Computed values

Within r²SCAN, Ti$_{2}$CrAu [P4/mmm] is found to have a volume of 15.4 A^3/atom.
Within r2SCAN+rVV10, Mg(H$_{2}$SO$_{4}$)$_{2}$(HSO$_{4}$)$_{2}$ [P2$_{1}$/c] is found to have a volume of 10.6 A^3/atom. As measured, it has a volume of 11.04 Å³/atom (diffraction).